DFT results

When NbVC in P4/nmm is calculated with hybrid DFT (HSE06), the calculated E_g is 0.00 eV.

We ran vdW-DF-C09 on NaMgCuF₆ in P312, #149 (remark: doubtful) and found that its harmonic mean of the directional hole effective masses is 6.494 m0.

We ran GLLB-SC on Li3NbS3Te in R3m (+2% biaxial strain in the (0001) plane, other dimensions held) and found that its calculated minimum direct band gap is 3.885 eV.

When InGaB₂As₄ in Amm2, #38 is calculated with hybrid DFT (HSE06), the mean atomic volume is 19.1 Å³ per atom.

We ran r2SCAN+D4 on In₄CN₂O in I-42m, #121 and found that its mean atomic volume is 15.9 Å³ per atom.

When BeZn₃S₂Se₂ in Cmm2, #35 (-0.5% biaxial strain in the (001) plane) is calculated with DFT (PBEsol), the static dielectric constant κ is 9.2.

We ran hybrid DFT (HSE06) on cesium hexachloroplatinate(IV) (Cs₂PtCl₆) in Fm-3m, #225 and found that its mean atomic volume is 32.1 Å³ per atom. Experimentally, it has a volume of 29.41 Å³/atom (diffraction).

When HPbSeBr in C2/m, #12 is calculated with r2SCAN+rVV10, the mean atomic volume is 25.4 Å³ per atom.